DFT results

Calculations on Hf3TiN2 in Amm2 (+1% biaxial strain in the (001) plane, other dimensions held) with PET-OMAD-S (machine-learned potential) yield a strain-induced change in total energy of 3.812 meV per atom and a half-trace of the in-plane stress tensor (compression negative) of 4.230 GPa.
With HSE06+BSE, we obtain for SiO2 in P1, No. 1 an E_b (lowest direct exciton) of 1.626 eV and a refractive index n at 589 nm with electron-hole interaction of 1.494. Experimentally, SiO2 (quartz) has a refractive index of 1.544 (at 589 nm, single tabulated index). Experimentally, SiO2 (α-quartz, P3121) has an exciton binding energy of 0.6 eV (single crystal, approximate, absorption edge minus first exciton peak).
Calculations on CO14 in R-3m, No. 166 with r2SCAN-L (remark: doubtful) yield a hole conductivity effective mass (directional harmonic mean) of 8.601 m_0.
With revTPSS, we obtain for Cu3SbS4 in P-43m, No. 215 a density of states N(E) averaged over approximately E_F ± 0.2 eV of 0.392 states/eV per atom.
Calculations on B7N5P2 in I-4m2, No. 119 with GGA-PBEsol (remark: doubtful) yield a hole conductivity effective mass (directional harmonic mean) of 0.422 m_0.
Calculations on Pt8Al in I4/mmm, No. 139 (ε_[001] = -2%, uniaxial) with OFR2 yield a density of states N(E) averaged over approximately E_F ± 0.2 eV of 0.896 states/eV per atom, a strain-induced change in total energy of 2.520 meV per atom and a tension-positive uniaxial stress of -2.644 GPa.
Calculations on Mg3GaSn4 in Pmmm, No. 47 (-0.5% isotropic strain within the (001) plane) with r2SCAN meta-GGA yield a V/N of 23.1 A^3/atom.
Calculations on C14H4S12 in P-1, No. 2 with r2SCAN+D3(BJ) yield a V/N of 15.1 A^3/atom. Experimentally, C14H4S12 (P-1) has a volume of 15.67 Å³/atom (292 K, diffraction).
Calculations on C2HCl5 in Pnma (at 1.5 GPa) with OFR2 yield a theoretical E_gap of 4.65 eV.
With SOGGA, we obtain for CaZnAsI in R-3m, No. 166 (remark: doubtful) an orientationally averaged electronic relative permittivity ε_r,∞ of 8.034 and a n_avg (long-wavelength limit, mean over directions) of 2.834.
Calculations on Si2C3 in C2/m with B1WC yield a theoretical E_gap of 1.95 eV.
Calculations on Lu2C2N4O in C2/c with r2SCAN meta-GGA yield a crystal density of 7.301 g/cm^3, a mean distance to the closest neighbouring atom of 1.565 angstrom, a length of lattice vector a of 12.62 angstrom, a lattice parameter b of 5.762 angstrom, a lattice constant c of 5.747 angstrom and a conventional unit cell angle β of 103.8 °.
With DFT-LDA, we obtain for BaYSe2Cl in P4/mmm, No. 123 a bulk modulus B of 54 GPa.
With r2SCAN meta-GGA, we obtain for Al4W2Mo3 in P-3m1, No. 164 a density of states N(E) averaged over approximately E_F ± 0.2 eV of 0.838 states/eV per atom.
Calculations on Sr2PtHg in R3m, No. 160 with rMS-RPBEl (remark: doubtful: it includes the strain energy of another functional's geometry) yield a formation enthalpy of -0.52 eV/atom.
Calculations on C14H12N2Se4 in P-1, No. 2 (at a pressure of 2 GPa) with HSE06+D3 yield a theoretical minimum direct energy gap of 1.265 eV and a hole conductivity effective mass (directional harmonic mean) of 2.063 m_0.